Calculated properties

1. (1 0 0)-oriented orthorhombic Co-Ni-Cu compound CoNiCu surface (space group Imm2), 3.7 Å film: GGA-PBEsol work function 4.5 eV
2. rhombohedral Ta2C (tantalum hemicarbide) (space group R-3m), (11-20) surface plane, 6.2 Å film: GGA-PBE work function 3.4 eV
3. La (lanthanum), slab cut parallel to the (0001) plane, about 12 Å thick, with Y for the outermost La: LDA work function 3.5 eV
4. monoclinic NbO2 (niobium dioxide) (space group C2/m), (0 0 1) surface plane, 18.9 Å film: r²SCAN work function 2.5 eV
5. Ag2NiSn, (100) film, about 9 Å thick (on the ordered crystal's own axes): GGA-PBE work function 4.5 eV
6. (0001)-oriented hexagonal Pb-Sn compound Pb3Sn surface (space group P63/mmc), 5.6 Å film: PW91 work function 4.0 eV
7. epsilon-FeSi (space group P213), (001) surface, 20.0 Å film: r²SCAN (remark: doubtful) work function 4.6 eV
8. 2H-tantalum(IV) sulfide, 2D sheet, 1 layer: r²SCAN work function 6.0 eV; vs experiment: TaS2 (P63/mmc): work function 5.6 eV